DFT results

Ba2TiFeO6 (Fm-3m)
functional: r2SCAN
volume: 12.5 Å³ per atom

AlTaO4 (P2/c)
functional: MS0
volume: 10.1 Å³ per atom
measured: AlTaO4 (C2/m): volume 11.73 Å³/atom (diffraction)

Rb2LiAlCl6 (Fm-3m)
functional: r2SCAN
volume: 23.9 Å³ per atom

ordered In0.25Al0.75Sb0.25As0.75 (P3m1), +3% biaxial strain in the (10-10) plane
functional: LDA
volume: 25.9 Å³ per atom

TaTiRu6 (P4/mmm)
functional: PET-OMAD-S (machine-learned potential)
volume: 14.0 Å³ per atom

W5MoN6 (P-62m)
functional: r2SCAN
volume: 10.2 Å³ per atom

BiScO3 (R3c)
functional: r2SCAN
volume: 13.8 Å³ per atom
measured: BiScO3 (C2): volume 13.73 Å³/atom (diffraction)

RuIn3 (P42/mnm)
functional: vdW-DF
volume: 24.7 Å³ per atom

Ag5Cu3 (P4/mmm), -1.5% uniaxial strain along [110]
functional: r2SCAN+D4
volume: 14.9 Å³ per atom

TiPd3 (I4/mmm)
functional: r2SCAN+SOC
volume: 14.8 Å³ per atom
measured: TiPd3 (Pm-3m): volume 13.94 Å³/atom (diffraction)

ZrPtZn2 (Cmcm)
functional: SOGGA
volume: 16.0 Å³ per atom

Y3AlN (Pm-3m), +1.6% biaxial strain in the (111) plane
functional: PET-OMAD-S (machine-learned potential)
volume: 21.7 Å³ per atom